DFT results

Q: What does phonons alone in r2SCAN, at 300 K give for Y2CdN (space group Cmcm)?
A: The conduction-electron mean free path at 300 K calculated with r2SCAN plus any correction for spin-orbit interaction is 5.8 nm and the r2SCAN electron-phonon resistivity at 300 K, SOC-corrected where applicable is 48.75 micro-ohm cm.

Task: estimate the r2SCAN meta-GGA result for As2Hf3 (space group Pnma, no. 62).
Answer: RMS Fermi velocity vF,rms 3.10 10⁵ m/s, ħω_p,a 2.11 eV, intraband plasma frequency for b-axis polarisation 1.92 eV and plasma frequency along the c axis 2.59 eV

Q: What does r2SCAN meta-GGA give for FeNi6Ti (space group P4/mmm, no. 123)?
A: The cell volume per atom is 11.1 Å³/atom.

Task: estimate the r2SCAN meta-GGA result for AlC2Nb3 (space group P6_3/mmc, no. 194) (spin-orbit: if heavy).
Answer: 300 K resistivity of 8-nm-wide square nanowires from r2SCAN, corrected for spin-orbit interaction where applicable 81.3 micro-ohm cm

Q: What does r2SCAN meta-GGA give for O8Sn3Zn2 (space group C2/m, no. 12)?
A: The ΔEf is -1.71 eV per atom.

Q: What does r2SCAN, with independent particles give for IrAl3 (space group P63/mmc)?
A: The imaginary refractive index k of the film at 193 nm is 2.96, the n_film(193 nm) is 2.34 and the thickness giving an optical density (OD) of 3 at a wavelength of 193 nm is 35 nm.

Task: estimate the r2SCAN+U result for CrFeMgO4 (space group P4_122, no. 91).
Answer: magnetic moment 0.29 μ_B/atom

Task: estimate the r2SCAN meta-GGA result for CsUNbO6 (space group P21/c).
Answer: ΔEf -3.03 eV per atom

Q: What does r2SCAN+rVV10 give for SbTe3Y4 (space group Pm-3m, no. 221)?
A: The incompressibility is 69 GPa.

Q: What does r2SCAN+rVV10 give for BBaS3 (space group P2_1/c, no. 14)?
A: The magnetic moment is 0.00 μ_B/atom.

Task: estimate the Boltzmann equation in r2SCAN+U result for CaCu3O4 (space group Pm-3n, no. 223) (remark: without scattering by spins).
Answer: lattice thermal conductivity anisotropy κ_max/κ_min at 300 K (r2SCAN+U, BTE) 1.00, minimum over directions of the lattice thermal conductivity κl at 300 K from Boltzmann transport using r2SCAN with a Hubbard U correction 17.40 W m-1 K-1 and r2SCAN+U BTE lattice thermal conductivity κ_lat at 300 K, averaged over x, y and z 17.40 W m-1 K-1

Task: estimate the r2SCANh result for MgHgSe2 (space group I-42d).
Answer: high-frequency dielectric constant ε∞ 6.13, lowest zone-center optical phonon frequency 30 cm^-1 and maximum phonon frequency ω_max at Γ (with NAC) 310 cm^-1

Q: What does r2SCAN meta-GGA give for Mn3NiP2 (space group P-62m)?
A: The incompressibility is 100 GPa.

Task: estimate the linear response in r2SCAN result for Hf3N4Sc2 (space group C2/m, no. 12).
Answer: e-ph coupling parameter λ from the r²SCAN meta-GGA 0.50

Q: What does r2SCAN+rVV10 give for In3ZnZr2 (space group Cmmm, no. 65)?
A: The cell volume per atom is 20.6 Å³/atom.

Task: estimate the time-dependent r2SCAN result for α-boron.
Answer: energy loss at the strongest EEL peak by time-dependent density functional theory 25.2 eV

Task: estimate the strained cells' levels (r2SCAN, without spin-orbit coupling) result for xenotime-type lutetium arsenate.
Answer: deformation potential Ξ of the conduction band 5.0 eV

Task: estimate the r2SCAN meta-GGA result for Ca2InN4Sb (space group Pmn2_1, no. 31).
Answer: theoretical energy gap 1.24 eV

Q: What does Boltzmann equation in r2SCAN give for AsCdPSi (space group I2_12_12_1, no. 24)?
A: The coherence fraction κC/(κP + κC) at 300 K from r2SCAN BTE calculations is 0.79 %, the κph anisotropy ratio (max/min, 300 K, r2SCAN-BTE) is 1.10, the lowest directional κL at 300 K (r2SCAN, phonon BTE) is 8.38 W m-1 K-1, the mean fractional phonon linewidth at T = 300 K from r²SCAN Boltzmann transport calculations is 1.01 % and the r2SCAN direction-averaged lattice thermal conductivity κL at 300 K is 8.8 W m-1 K-1.

Task: estimate the r2SCAN meta-GGA result for STlZr3 (space group Pm-3m, no. 221).
Answer: magnetic moment 0.00 μ_B/atom

Q: What does r2SCAN, for the best-conducting or the mean polarisation give for RuCu2Zn5 (space group I4/mmm) (remark: above a zero of ε1 at 1.12 eV that is too damped to count)?
A: The lowest plasmon resonance energy (max-conductivity or avg. polarization) is 14.55 eV.

Q: What does r2SCAN meta-GGA give for FeGe3Pr (space group I4mm, no. 107)?
A: The shear modulus G is 51 GPa and the E is 127 GPa.

Task: estimate the HSEsol result for MgS2Zn (space group P-4m2, no. 115).
Answer: magnetic moment 0.00 μ_B/atom

Task: estimate the Ziman's formula (on r2SCAN's electron-phonon coupling, with PBEsol's spin-orbit correction) result for Ta2W (space group I4/mmm, no. 139).
Answer: temperature coefficient of the phonon-limited resistivity at 300 K (r2SCAN, with any spin-orbit correction) 0.356 % per K

Q: What does r2SCAN meta-GGA give for W5Ge3 (space group I4/mcm)?
A: The incompressibility is 256 GPa.

Q: What does r2SCAN+rVV10 give for BeSO4·4H2O (space group I-4c2)?
A: The mass density is 1.76 g/cm3, the signed distance to the hull of all other phases (positive above) is -20 meV per atom and the atomisation energy per atom is 4.10 eV per atom.
When it is measured, the density is 1.713 g/cm³ (tetragonal).

Task: estimate the r2SCAN meta-GGA result for a (110)-oriented Nb4SiZn surface (space group P4/mcc, no. 124).
Answer: surface energy σ 2.61 J/m2

Task: estimate the Boltzmann equation in r2SCAN, with Ta's mass set to 24.3 result for Mg2N3Ta (space group Cmc2_1, no. 36) (temperature: 300, mass of: Ta, mass: 24.3).
Answer: orientation-averaged phonon thermal conductivity at 300 K from the Boltzmann transport equation using r²SCAN and a modified mass for one element 49.33 W m-1 K-1, lattice thermal conductivity along the most conductive direction at 300 K (BTE, r2SCAN, atomic mass of one element changed) 56.91 W m-1 K-1, minimum over directions of the lattice thermal conductivity κl at 300 K from r2SCAN Boltzmann transport with mass substitution on one element 43.44 W m-1 K-1, ratio of κph along the most conductive direction to that along the least conductive at 300 K with one element assigned a different mass (Boltzmann transport, r²SCAN meta-GGA) 1.31, isotopically pure average lattice thermal conductivity at 300 K (r2SCAN, BTE, one element's mass changed) 52.63 W m-1 K-1 and mean fractional linewidth ⟨Γ/ω⟩ at T = 300 K from the phonon BTE (r2SCAN, one element assigned a different mass) 0.55 %

Task: estimate the r2SCAN meta-GGA result for the (121) face of DyAlO3 (dysprosium aluminate) (space group Pnma, no. 62) (remark: 4f levels left out).
Answer: ionization potential 6.68 eV

Q: What does PBE0, of the electrons alone, at long wavelengths give for LuGaO3 (space group P63cm)?
A: The birefringence magnitude is 0.004 and the n is 1.928.

Q: What does an optimally tuned hybrid with spin-orbit coupling give for As2Mg2Zn (space group P3m1, no. 156)?
A: The theoretical energy gap is 1.16 eV.

Task: estimate the HSE06 hybrid DFT result for BiP2Se6Tl (space group P2_1/c, no. 14).
Answer: theoretical energy gap 1.82 eV
Experimentally, it has a band gap of 1.27 eV (powder, 295 K, diffuse reflectance).